Computed values

When the (10-11) face of La$_2$NS [P6$_3$/mmc, hexagonal] is calculated with r²SCAN, the E$_{vac}$ − E$_F$ is 2.8 eV.

We ran HSE on PbMn$_3$InAl$_7$Te$_{16}$ [P1, triclinic] and found that its mean atomic volume is 33 A^3/atom.

When Zn$_3$TeO$_4$F$_4$ [P2/c, monoclinic] is calculated with r²SCAN+rVV10, the bulk modulus is 134 GPa.

When MnInGaS4 [P3m1] is calculated with r²SCAN+U+rVV10, the net magnetization is 0.0 μB/atom.

We ran HSE on LaRhO3 [Pnma] and found that its mean atomic volume is 12 A^3/atom. Measurements on LaRhO3 (Pnma) find a volume of 12.43 Å³/atom (294 K, diffraction).

When Ge2Ta2O9 [C2/c] is calculated with r²SCAN, the shear modulus μ is 96 GPa and the modulus of elasticity is 242 GPa.

When a neutral vacancy on the In sublattice in scandium indium nitride Sc$_2$In$_2$N [R-3m, rhombohedral] is calculated with r²SCAN, the total magnetic moment change ΔM upon vacancy formation is 0.50 Bohr magnetons.

We ran r²SCAN on Cs$_{10}$AgCu$_4$Nb$_4$SbTe$_{20}$ [C2, monoclinic] and found that its net magnetization is 0.0 μB/atom.